Calculated properties

monoclinic ScSbSeTe$_2$ (Cm), two-dimensional crystal, 2-layer slab / PBE+D3(BJ) / CBM depth below vacuum 4.61 eV
orthorhombic GaAl$_2$P$_2$As(010) surface (Imm2), 7.8 Å thin film / r²SCAN+D3(BJ) / CBM depth below vacuum 4.18 eV
corundum-type In2O3 (R-3c), (0001) surface, 9.7 Å film / HSE06@PBE / CBM depth below vacuum 4.90 eV; vs measured: In2O3 (Ia-3): electron affinity 4.5 eV
orthorhombic ordered Zr$_{0.5}$Ti$_{0.5}$O$_2$(100) surface (Pmn2$_1$), 3.9 Å thin film / HSE06 / CBM depth below vacuum 2.75 eV
CuPt-ordered In$_{0.5}$Ga$_{0.5}$As(11$\bar{2}$0) surface (R3m), 6.3 Å thin film / GGA-PBE / CBM depth below vacuum 4.52 eV
trigonal ordered Ga$_{0.5}$Al$_{0.5}$N(11$\bar{2}$0) surface (P3m1), 7.9 Å thin film / PBEsol+D3(BJ) / CBM depth below vacuum 3.69 eV
tetragonal BiCuSeO(100) surface (P4/nmm), 3.9 Å thin film / TPSS / CBM depth below vacuum 3.30 eV
thortveitite-type In$_2$Ge$_2$O$_7$(110) surface, 5.3 Å thin film / GGA-PBE / CBM depth below vacuum 5.86 eV
Mo$_4$S$_6$TeSe, two-dimensional crystal / HSE06 (remark: doubtful) / CBM depth below vacuum 4.20 eV
rhombohedral RbLaCl$_4$(11$\bar{2}$0) surface (R$\bar{3}$m), 7.6 Å thin film / GGA-PBE / CBM depth below vacuum 3.17 eV
Sn$_2$RhVTe$_6$, two-dimensional crystal / r²SCAN / CBM depth below vacuum 4.82 eV
trigonal In$_5$GaP$_6$(10$\bar{1}$0) surface (P31m), 18.7 Å thin film / HSE06@PBE / CBM depth below vacuum 3.91 eV
B1 RbBr(110) surface, 14.5 Å thin film / GGA-PBE / CBM depth below vacuum 1.64 eV
BiAsO4 (I41/a), (001) surface, 11.9 Å film / GGA-PBE / CBM depth below vacuum 4.85 eV
zinc-blende InP(110) surface (F$\bar{4}$3m), 16.6 Å thin film / GGA-PBEsol / CBM depth below vacuum 4.21 eV; vs measured: electron affinity 4.4 eV ((110) face, derived from the photoelectric threshold)
monoclinic Ge$_2$ScSbTe$_5$(010) surface (Cm), 5.9 Å thin film / r²SCAN / CBM depth below vacuum 3.63 eV
ordered Hf$_{0.5}$Zr$_{0.5}$Se$_2$, two-dimensional crystal / HSE03 / CBM depth below vacuum 4.91 eV
phenacite-type Ge$_3$N$_4$(0001) surface, 4.6 Å thin film / PBE+D3(BJ) / CBM depth below vacuum 5.58 eV
zinc-blende SiGe (F-43m), (110) surface, 11.9 Å film, hydrogen-capped / HSEsol / CBM depth below vacuum 3.35 eV
marcasite-type OsP2 (Pnnm), (010) surface, 5.9 Å film / WC / CBM depth below vacuum 4.93 eV
ZrSn$_2$S$_6$, two-dimensional crystal / GGA-PBE / CBM depth below vacuum 5.95 eV
orthorhombic TiSiO$_4$(110) surface (Imm2), 14.6 Å thin film / HSE06 / CBM depth below vacuum 5.16 eV
ordered AlSe$_{0.5}$S$_{0.5}$, arsenic atom occupying a selenium lattice site (AsSe) in a sheet, 1 of 9 replaced / GGA-PBEsol / CBM depth below vacuum 5.11 eV
orthorhombic KLaC$_2$O$_6$(100) surface (Pmn2$_1$), 7.7 Å thin film / GGA-PBEsol / CBM depth below vacuum 2.33 eV